[r2SCAN] sodium iron nitride Na₃Fe₂N₄ (P1̄): largest atomic moment = 2.25 μB, magnetisation = 0.00 T, lead of parallel spins over the best other order = -218 meV per magnetic atom
[r2SCAN+U] NeCoF3 (P4/mbm): volume = 11.3 Å³ per atom
[PBEsol] LuCrO4 (I41/a): energy of formation = -2.61 eV per atom
[HSE06] KNaSO₄ (P3m1): calculated least direct gap = 7.13 eV
[PBE] magnesium vanadium boride MgV₂B₆ (R3̄m): density = 4.30 g/cm³, energy above competing phases = -20 meV/atom, cohesive energy = 6.09 eV/atom, states at Fermi level = 0.12 per eV per atom
[PBE] manganese rhodium silicide MnRhSi (P6̄2m): net moment = 1.26 μB per atom
[r2SCAN] Ca2AlSbO6 (P21/c): shear modulus = 106.1 GPa, Young's modulus = 267 GPa
[PBE] Cs2Li2TiTe4 (P42/mcm): net moment = 0.00 μB per atom
[r2SCAN+U+rVV10] Rb₃Fe₂Br₂Cl₇ (C2/m): volume = 26.8 Å³ per atom
[G0W0 with spin-orbit coupling] Be₄OI₆ (R3): calculated band gap = 5.45 eV
[HSE06] potassium copper titanium selenide KCuTiSe₃ (Cmcm): calculated least direct gap = 0.28 eV, density = 4.66 g/cm³
[r2SCAN+rVV10] cesium copper mercury selenide CsCuHgSe₂ (Cccm): energy of formation = -0.61 eV per atom
[r2SCAN] KMgGeS₃ (Cm): net moment = 0.00 μB per atom
[r2SCAN+rVV10] Cs₂CrPS₅ (P2₁): largest atomic moment = 2.51 μB, magnetisation = 0.00 T, lead of parallel spins over the best other order = -106 meV per magnetic atom
[r2SCAN+rVV10] Cu2O(SO4) (P-1): largest atomic moment = 0.66 μB, magnetisation = 0.00 T, lead of parallel spins over the best other order = -13 meV per magnetic atom [observed: Cu2O(SO4) (monoclinic dolerophanite, C2/m): ordered moment = 0.86 μB (for Cu, 1.5 K, neutron powder diffraction); CuS0.5O2.5 (alloy, C2/m): saturation moment per atom = 0.0575 μB (along b, 1.5 K, neutron diffraction)]
[PBE] Li-Sr-Bi compound Li₄SrBi₂ (R3̄m): density = 5.11 g/cm³, cohesive energy = 2.55 eV/atom
[r2SCAN+U+rVV10 fit to orders, mean field] chromium tantalum oxide Cr₂TaO₆ (P2₁): mean-field Curie temperature by the fit to orders = 729 K
[r2SCAN] potassium cobalt iron telluride K₂CoFeTe₃ (Cm): net moment = 0.00 μB per atom
[r2SCAN] cesium potassium nickel phosphide CsKNiP₂ (Cmcm): net moment = 0.00 μB per atom
[PBE] Zr2SiB2 (P-6m2): energy of formation = -0.83 eV per atom
[HSE06] indium niobium technetium telluride In₂Nb₃Tc₃Te₆ (P6̄): calculated least direct gap = 0.90 eV, calculated band gap with spin-orbit coupling = 0.69 eV
[r2SCAN] Fe(OH)2F (Cc): energy of formation = -1.55 eV per atom
[HSE06] SrH₂ (strontium hydride) (Fm3̄m): calculated least direct gap = 4.05 eV
[PBE] CsBaSnSbTe₂ (Cmcm): energy of formation = -0.85 eV per atom